Calculated properties

The (101) surface of BaAl4 [I4/mmm] was studied in r2SCAN meta-GGA, where its surface energy per unit area equals 0.9 J/m^2.
Within r²SCAN, against HSE06's band edges, a H_i center in Li3AgTe2 [I-42d, no. 122] is found to have a deepest defect level measured from the nearest band edge of 1.12 eV, a donor ionization energy ΔED from the conduction band edge of 1.59 eV and an acceptor charge transition level referenced to the VBM of 1.12 eV.
Within r2SCAN meta-GGA, europic fluoride [P6_3/mmc, no. 194] is found to have an atomic volume of 12 Å^3/atom. In the lab, EuF3 (Pnma) shows a volume of 12.74 Å³/atom (diffraction).
potassium dihydrogen orthovanadate [Fdd2, no. 43] was studied in HSE06 hybrid DFT, where its atomic volume equals 14 Å^3/atom.
Within r²SCAN with spin-orbit coupling, KAc3P2Te2 [R-3m, no. 166] is found to have a r2SCAN+SOC band gap of 0.70 eV.
Within r2SCAN meta-GGA, BaZrN2 [P4/nmm, no. 129] is found to have a density ρ of 5.83 g/cm³, an energy above the lowest-energy combination of other phases of -136 meV per atom and a crystal binding energy relative to isolated atoms of 5.86 eV per atom.
Within PBEsol, Si: silicon with 1 B and 1 Sb added, and 4 Si removed, structure 273041 is found to have a ΔE vs. initial structure of -1.46 eV.
indium oxide bromide [Pmmn, no. 59] was studied in r²SCAN+rVV10, where its atomic volume equals 21 Å^3/atom.
Within r2SCAN meta-GGA, Mg2Cu3Si [P63/mmc] is found to have a net magnetic moment μ of 0.0 μ_B/atom.
Within HSE06 hybrid DFT, β-tin difluoride is found to have a computed direct band gap of 4.91 eV.
GdMg2Ni9 [R-3m, no. 166] was studied in r2SCAN meta-GGA, where its net magnetic moment μ equals 0.3 μ_B/atom.
A (111) slab of sulfate of potash magnesia [P2_13, no. 198] was studied in r2SCAN meta-GGA, where its surface energy per unit area equals 0.7 J/m^2.